First-principles data

rMS-RPBEl gives TiPt6Pd [P4/mmm] a volume of 14.9 Å³ per atom.
MACE-MPA-0 (machine-learned potential) gives chalcopyrite MgSiAs2 [I-42d] a formation energy of -0.31 eV per atom.
PBEsol predicts that TiPd [P4/nmm] (remark: doubtful: the average over energy may be far from the value at the Fermi level itself, and can even change the other way) has a density of states within about 0.2 eV of the Fermi level of 1.045 states/eV per atom.
BEEF-vdW gives ordered TeOI3.5Br0.5 [P1] a calculated band gap of 1.60 eV.
LAK gives B2 ZnMn a volume of 15.3 Å³ per atom. In experiments on it, the volume is 14.47 Å³/atom (diffraction).
SG4 gives GaSeF [C2/m] (remark: doubtful: it includes the strain energy of another functional's geometry) a formation energy of -1.36 eV per atom.
r2SCAN predicts that BaPb2Br5Cl [Cm] has a formation energy of -1.69 eV per atom.
HSE06 predicts that ordered In0.25Al0.5Ga0.25As0.5Sb0.5 [Pm] (-1.5% biaxial strain in the (010) plane) has a volume of 26.8 Å³ per atom.
r2SCAN+SOC predicts that AuAgBr6 [P312] has a volume of 27.9 Å³ per atom.
SevenNet-l3i5 (machine-learned potential) gives HfZrTiMnAl3 [P3m1] a formation energy of -0.31 eV per atom.
rigid-ion Morse (force field) predicts that ordered Mg0.5Zn0.5O [P3m1] (1 + 1 superlattice) has a volume of 11.8 Å³ per atom.
SevenNet-l3i5 (machine-learned potential) predicts that ZnAlAsO [Pca2_1] has a bulk modulus of 76 GPa.
PET-OMat-S (machine-learned potential) gives VSeTe [C2/m] (remark: doubtful: it relaxed to a cell whose proportions differ from the given one's by over 8%) a shear modulus (Hill average) of 8.03 GPa, a Young's modulus (Hill average) of 19.11 GPa, a Poisson's ratio (Hill average) of 0.190, a longitudinal speed of sound in a polycrystal of 1.982 km/s, a transverse speed of sound in a polycrystal of 1.226 km/s and an elastic Debye temperature of 134.7 K.
r2SCAN predicts that BaSrAl4 [Imm2] has a volume of 26.3 Å³ per atom.
MS1 predicts that Hf2ZnGa5 [Cmmm] has a formation energy of -0.38 eV per atom.
r2SCAN predicts that Li2ZnSi [F-43m] has a hole mass (harmonic mean over directions) of 0.124 m_e.
PBEsol gives LiCuGa2Se4 [I-42m] (+1% uniaxial strain along [100], other dimensions held) (remark: without LO-TO splitting) a highest zone-center phonon frequency of 380 cm⁻¹.
HSE12s gives B20 NiSi [P2_13] a density of states within about 0.2 eV of the Fermi level of 0.241 states/eV per atom.
HSE06 gives Cu3AsSe4 [P-43m] (remark: without LO-TO splitting) a highest zone-center phonon frequency of 249 cm⁻¹.
LDA gives TiCoAl2 [P4/mmm] a density of states within about 0.2 eV of the Fermi level of 0.762 states/eV per atom and a mean Fermi velocity of 3.112 10⁵ m/s.
HSE06 predicts that RbZnSb [P-6m2] has a calculated smallest direct gap of 1.214 eV.
optB86b-vdW predicts that BeCN2 [I-4m2] has a bulk modulus of 122 GPa.
HSE06 gives CaZnSn [P4/nmm] a density of states within about 0.2 eV of the Fermi level of 0.144 states/eV per atom.
TASK predicts that TiSiO4 [Cmmm] has a hole mass (harmonic mean over directions) of 1.753 m_e.
HSE06 gives YCu2Si [P6_3/mmc] a density of states within about 0.2 eV of the Fermi level of 0.414 states/eV per atom.
SevenNet-0 (machine-learned potential) gives Cs2LiCdF6 [I4/mmm] a formation energy of -2.34 eV per atom.
PBEsol gives fluorite-type CoSi2 [Fm-3m] a volume of 12.5 Å³ per atom. Experimentally, it has a volume of 12.87 Å³/atom (diffraction).
HSE06 gives Al5N2P3 [R3m] a calculated smallest direct gap of 0.636 eV.
HSE06 gives Sr4As2HBr [R-3m] a mean electron effective mass of 0.64 electron masses.
HSE06 predicts that ZnAl2SiP4 [I-42m] (on the lattice of ZnGa2SiP4) (remark: without LO-TO splitting) has a highest zone-center phonon frequency of 490 cm⁻¹.
PBEsol predicts that TaIr [P4/mmm] has a density of states within about 0.2 eV of the Fermi level of 0.722 states/eV per atom, a mean Fermi velocity of 6.473 10⁵ m/s, a shear modulus (Hill average) of 121.2 GPa, a Young's modulus (Hill average) of 320.8 GPa, an elastic constant C11 of 493.1 GPa and an elastic constant C12 of 170.4 GPa.
B1WC predicts that chalcopyrite MgSiN2 has a calculated smallest direct gap of 4.856 eV. When MgSiN2 (Pna21) is measured, the smallest direct gap is 6.35 eV (film, optical transmittance).